Simulation summary

According to hybrid DFT (HSE06), Fe5Se6 (C222, No. 21) has a theoretical electronic band gap of 1.64 eV.
At the hybrid DFT (HSE06) level, LiPbF3 (P63mc, No. 186) shows a theoretical electronic band gap of 6.27 eV.
According to hybrid DFT (HSE06), IrSeI (P63mc, No. 186) has a theoretical electronic band gap of 1.35 eV.
At the G0W0 with spin-orbit coupling level, Ca2I2O7 (C2/m) shows a theoretical electronic band gap of 5.03 eV.
According to hybrid DFT (HSE06), PbHgF6 (R-3, No. 148) has a theoretical electronic band gap of 3.09 eV.
At the hybrid DFT (HSE06) level, MgZn3Se4 (P-43m, No. 215) shows a theoretical electronic band gap of 2.69 eV.
According to hybrid DFT (HSE06), Hf2Co2SbAs (P-4m2, No. 115) has a theoretical electronic band gap of 1.53 eV.
According to DFT (r2SCAN), LuPt (Pm-3m, No. 221) has a theoretical electronic band gap of 0.00 eV.
According to DFT (r2SCAN), Ra2MnReO6 (Fm-3m) has a theoretical electronic band gap of 0.00 eV.
At the hybrid DFT (HSE06) level, beta-beryllia shows a theoretical electronic band gap of 9.14 eV. In experiments on BeO (wurtzite, P63mc), the band gap is 10.6 eV.
According to hybrid DFT (HSE06), K2Zr(BO3)2 (R-3m) has a theoretical electronic band gap of 5.30 eV.
According to HSEsol, TlTaSe3 (Cmc21, No. 36) has a theoretical electronic band gap of 0.00 eV.
According to DD-RSH-CAM with spin-orbit coupling, cotunnite-type PbBr2 (Pnma) has a theoretical electronic band gap of 4.05 eV. Measurements on it find a band gap of 4.1 eV (8 K, two-photon excitation spectroscopy).
According to hybrid DFT (HSE06), SnGeS3 (P21/c, No. 14) has a theoretical electronic band gap of 2.17 eV. As measured, SnGeS3 (P21/c) has a band gap of 2.23 eV.
According to DFT (r2SCAN), WOs2Rh2 (P63/mmc, No. 194) has a theoretical electronic band gap of 0.00 eV.
At the hybrid DFT (HSE06) level, RbLi3TiO4 (P-1, No. 2) shows a theoretical electronic band gap of 5.74 eV.
At the DFT (r2SCAN) level, DySCl (P21/c, No. 14) (remark: 4f levels left out) shows a theoretical electronic band gap of 3.18 eV.
According to GW (G0W0 from r²SCAN), dysprosium tungstate (C2/c, No. 15) (remark: 4f levels left out) has a theoretical electronic band gap of 5.91 eV.
At the r²SCAN0 level, NaBeCl3 (P-1) shows a theoretical electronic band gap of 8.11 eV.
At the HSEsol level, Mg2GeSe4 (Pnma) shows a theoretical electronic band gap of 2.40 eV. Experimentally, it has a band gap of 2.02 eV (orthorhombic, single crystal).
According to r²SCANh, Ba2Hf3O8 (Cmmm, No. 65) has a theoretical electronic band gap of 4.81 eV.
At the r²SCAN+U level, LiNi2F6 (R3) shows a theoretical electronic band gap of 0.00 eV.
At the hybrid DFT (HSE06) level, LiMgTaO4 (Cmcm, No. 63) shows a theoretical electronic band gap of 5.88 eV.
According to hybrid DFT (HSE06), Na2LiSb (F-43m) has a theoretical electronic band gap of 1.26 eV.